First-principles data

Compound	Space group	System	Theory	Volume [Å³ per atom]	experiment
Rb2SeCl6	Fm-3m, #225	-	r2SCAN+rVV10	27.1	volume = 27.59 Å³/atom (diffraction)
LaSiTe	P21/m, #11	spin-restricted	r²SCAN	27.3	-
CdTeO4	P2/c	-	r2SCAN+rVV10	12.6	-
RhGeP	P21/c, #14	-	r²SCAN	15.7	-
HgTh2	I4/mcm, #140	-	PBE	29.8	volume = 29.13 Å³/atom (diffraction)
orthorhombic beryllium silicon nitride	-	-	r2SCAN+rVV10	8.3	volume = 8.36 Å³/atom (diffraction)
AlScCO	R-3m, #166	-	r²SCAN	11.6	volume = 11.55 Å³/atom (293 K, diffraction)
ZnBa2O2Te	P4/mmm, #123	-	r²SCAN	22.2	-
alpha-ThC2	C2/c	-	r²SCAN	15.7	volume = 14.69 Å³/atom (diffraction)
Sr4LiB3N6	Im-3m, #229	-	r²SCAN	14.7	volume = 14.80 Å³/atom (diffraction)
ThNH	Pnma, #62	-	r2SCAN+rVV10	14.9	-
magnesium selenite (MgSeO3)	R-3, #148	-	HSE06+D3	12.8	-
AuBO3	R-3	-	r2SCAN+rVV10	13.8	-
B2 RhMg	-	-	PBEsol	14.7	volume = 14.88 Å³/atom (diffraction)
MoSI	F-43m, #216	-	HSE06+D3	21.8	-
AuPdLa2	Pmma, #51	-	r²SCAN	26.7	-
Ga3Al5	Im-3m	-	r2SCAN+rVV10	16.3	-
MgAlCH	P3m1	-	r²SCAN	11.4	-
Al2GeTe4	R-3m	-	r2SCAN+rVV10	31.1	-
vacancy-ordered double perovskite cesium hexabromozirconate	-	-	rev-vdW-DF2	35.0	-
SrTl2XeS2	R-3m, #166	-	r2SCAN+rVV10	34.7	-
YCoGa	Pnma	-	r²SCAN	18.2	-
ZrBi2O4Cl2	I4/mmm, #139	-	optB86b-vdW	16.2	-
CeSF	P4/nmm	-	r²SCAN	18.5	volume = 18.45 Å³/atom (diffraction)